Task: estimate the DFT (r2SCAN) result for ordered Cd0.8Hg0.2Se0.4Te0.6 (#8).
Answer: length of lattice vector a 7.835 Å, length of lattice vector b 4.524 Å and c-axis lattice parameter 18.62 Å

Task: estimate the DFT (r2SCAN) result for F replacing O (3-fold site) in LaAlGeO5 (#15) (1 out of 20).
Answer: length of lattice vector a 6.682 Å, length of lattice vector b 8.984 Å, c-axis lattice parameter 6.982 Å, doped-site bond distance d_avg, averaged over the 2 nearest neighbours 1.944 Å and relative change in volume per atom 1.632 %

Q: What does DFT (r2SCAN) give for the lithium copper indium sulfide LiCuIn2S4 (#82)?
A: The length of lattice vector a is 5.591 Å and the c-axis lattice parameter is 11.22 Å.

Measurements on CdTe (P63mc) find a = 4.57, c = 7.47 Å.
Task: estimate the DFT (r2SCAN) result for wurtzite CdTe (#186).
Answer: length of lattice vector a 4.632 Å and c-axis lattice parameter 7.595 Å

Q: What does r2SCAN+D3(BJ) give for In replacing Fe (10-fold site) in iron telluride Fe2Te (#164) (1 out of 16)?
A: The length of lattice vector a is 4.197 Å, the c-axis lattice parameter is 7.714 Å, the doped-site bond distance d_avg, averaged over the 10 nearest neighbours is 2.843 Å and the relative change in volume per atom is 3.203 %.

Q: What does DFT (r2SCAN) give for Ge replacing Sb in α-Cs3Sb2Cl9 (#164) (1 out of 4)?
A: The length of lattice vector a is 7.556 Å, the c-axis lattice parameter is 9.218 Å, the doped-site bond distance d_avg, averaged over the 6 nearest neighbours is 2.513 Å and the relative change in volume per atom is -3.094 %.

Task: estimate the DFT (r2SCAN) result for Hf2Pt8AlNi5 intermetallic (#8) (pair in the middle configuration).
Answer: length of lattice vector a 11.15 Å, length of lattice vector b 11.16 Å, c-axis lattice parameter 7.890 Å and shortest Al–Al distance 3.575 Å

Task: estimate the DFT (r2SCAN) result for the beryllium lanthanum lutetium sulfide BeLa3LuS7 (#173).
Answer: length of lattice vector a 10.26 Å and c-axis lattice parameter 6.224 Å